AFQMC on the volume (with the RPA's size correction) predicts that rhombohedral B6P (#166) has an AFQMC atomic volume of 8.70 Å³ per atom, a ΔV/V (AFQMC − DFT) of 0.1 % and a bulk modulus K calculated with AFQMC of 209 GPa. As measured, B6P (R-3m) has a bulk modulus of 192 GPa (rhombohedral, alpha-boron related, powder, 300 K, synchrotron X-ray diffraction in diamond anvil cell).